DFT results

compound; space group; system; method; remark; result; experiment
GaAlO3; R3m, No. 160; at 2 GPa; HSE06+D3(BJ); -; theoretical smallest direct gap 4.417 eV; GaAlO3 (alloy, R-3c): band gap 6.45 eV (film, XPS energy-loss onset)
InGaAlAs3; P3m1; -; r2SCAN0; -; theoretical smallest direct gap 1.924 eV; -
La6IrO12; R-3, No. 148; +2.4% uniaxial strain along [0001]; r2SCANh; -; theoretical band gap 2.03 eV; -
Ba2SrSb2AsP3; Cm, No. 8; -; PBEsol; -; energy of formation -0.67 eV per atom; -
Li4AgAu3S4; C2/m; -; EV93; -; mean electron mass 0.58 electron masses; -
ZrAuAg4; P6/mmm; -; PBEsol; -; "elastic constant C33 280.4 GPa; elastic constant C44 13.29 GPa; Poisson's ratio (Hill average) 0.385; longitudinal speed of sound in a polycrystal 3.910 km/s; transverse speed of sound in a polycrystal 1.693 km/s; elastic Debye temperature 218.9 K"; -
thortveitite-type In2Ge2O7; -; +1.5% biaxial strain in the (001) plane, other dimensions held; GAM; -; "energy relative to the unstrained cell 4.478 meV/atom; mean in-plane stress, positive in tension 3.931 GPa"; -
Zr4SeS3; I4mm, No. 107; -; vdW-DF3-opt1; -; energy of formation -1.59 eV per atom; -
Hf3Pt2Au; P4/mmm, No. 123; -; optB88-vdW; doubtful: it includes the strain energy of another functional's geometry; energy of formation -0.86 eV per atom; -
In2Ga2AlAs5; I-4m2, No. 119; -; rVV10; doubtful: it includes the strain energy of another functional's geometry; energy of formation -0.28 eV per atom; -
CdHg4Zn3S8; P3m1, No. 156; -; PBEsol; -; energy of formation -0.45 eV per atom; -
Sr2LaNi; P4mm, No. 99; -; r2SCAN; -; "density of states within about 0.2 eV of the Fermi level 1.003 states/eV per atom; mean Fermi velocity 2.568 10⁵ m/s; Drude plasma energy (mean over directions) 2.776 eV; Drude plasma energy (in the basal plane) 2.754 eV; Drude plasma energy (along c) 2.819 eV; resistivity times mean free path, ρλ (mean over directions) 21.52 10⁻¹⁶ Ω m²"; -